We ran DFT-r2SCAN on a neutral tin-site vacancy in CuAl₂Sn₂As₅ [C2] and found that its vacancy-induced change in total magnetic moment is 0.00 μ_B.
When Pr₂SeS₂ [Pnma] is calculated with r2SCAN+rVV10, the G is 42 GPa and the elastic modulus is 106 GPa.
When Cr5Si3 [I4/mcm] (no spin) is calculated with DFT-r2SCAN, the mean atomic volume is 11.5 Å³/atom. When Cr5Si3 (I4/mcm) is measured, the volume is 12.18 Å³/atom (diffraction).
We ran DFT-r2SCAN on eringaite (calcium scandium silicate) and found that its mean atomic volume is 11.5 Å³/atom. As measured, it has a volume of 11.49 Å³/atom (diffraction).
When copper aluminum sulfide [Pmc2₁] is calculated with r2SCAN+rVV10, the K0 is 91 GPa. Experiment gives CuAlS2 (chalcopyrite, I-42d) a bulk modulus of 99 GPa.
When Pb₃₁TeSe₃₂ [C2/m] is calculated with HSEsol, the net magnetic moment μ is 0.00 μB per atom.
When ordered Mg₀.₇₅Hg₀.₂₅S [P-43m] is calculated with DFT-r2SCAN, the K0 is 59 GPa.
When LiCdBi [F-43m] is calculated with r2SCAN+rVV10, the net magnetic moment μ is 0.00 μB per atom.
When ordered Ga₀.₅Al₁.₅O₃ [P-1] is calculated with DFT-HSE06, the calculated smallest valence-to-conduction band separation at the same k-point is 5.95 eV, the theoretical density is 4.27 g/cm^3 and the formation energy with respect to competing phases is 11 meV atom⁻¹. In the lab, Ga0.5Al1.5O3 (alloy, R-3c) shows a band gap of 7.88 eV (film, XPS energy-loss onset).
We ran DFT-r2SCAN on HfTe₃O₈ [Ia-3] and found that its formation energy per atom is -1.80 eV/atom.
When Sr₂Ga₂Se₅ [Pbca] is calculated with the study of doping limits (r2SCAN+rVV10, against HSE06's band edges), the EF − EV at the p-type doping limit is -0.24 eV, the n-type pinning energy below the CBM is 0.66 eV and the higher of the two doping limits, each measured into the gap from its band edge is 0.66 eV.
We ran DFT-r2SCAN on Ag₂CdGeSe₂S₂ [Fmm2] and found that its mean atomic volume is 24.7 Å³/atom.
When Bi₂AsS₂ [C2/m] is calculated with rev-vdW-DF2, the theoretical density is 7.16 g/cm^3 and the formation energy with respect to competing phases is 22 meV atom⁻¹.
We ran r2SCAN+rVV10 on NiRhBi₄ [Cm] and found that its theoretical density is 11.44 g/cm^3, its formation energy with respect to competing phases is 34 meV atom⁻¹, its cohesion energy is 3.57 eV/atom and its total density of states (TDOS) at EF is 0.52 per eV per atom.
We ran DFT-r2SCAN on a (001)-oriented Rb₂PdGeO₄ surface [P-1] (remark: may be polar) and found that its specific surface energy is 1.11 J m⁻².
When HfSnO4 [Pmmm] is calculated with DFT-r2SCAN, the formation energy per atom is -2.81 eV/atom.
When dicalcium stannide [P-62m] is calculated with r2SCAN+rVV10, the net magnetic moment μ is 0.00 μB per atom.
We ran DFT-r2SCAN on a (21-2)-oriented TlAgZn₁₄S₁₆ surface [Cm] and found that its specific surface energy is 0.52 J m⁻².
When SrB₂O₃F₂ [P2₁] is calculated with DFT-r2SCAN, the G is 63 GPa and the elastic modulus is 156 GPa.
We ran r2SCAN+rVV10 on CsCu2Sb [C2/m] and found that its calculated E_gap is 0.00 eV.
We ran DFT-r2SCAN on LaTaNi2Si2 [P63/mmc] and found that its theoretical density is 8.05 g/cm^3, its formation energy with respect to competing phases is 47 meV atom⁻¹, its cohesion energy is 5.78 eV/atom and its total density of states (TDOS) at EF is 0.69 per eV per atom.
We ran DFT-r2SCAN on NbRu3Ga4 [Im-3m] and found that its net magnetic moment μ is 0.00 μB per atom.
We ran r2SCAN+rVV10 on Bi2SF4 [C2/m] and found that its theoretical density is 7.74 g/cm^3, its formation energy with respect to competing phases is 56 meV atom⁻¹ and its cohesion energy is 3.76 eV/atom.
We ran r2SCAN+rVV10 on D022 TaGa₃ and found that its G is 97 GPa and its elastic modulus is 240 GPa.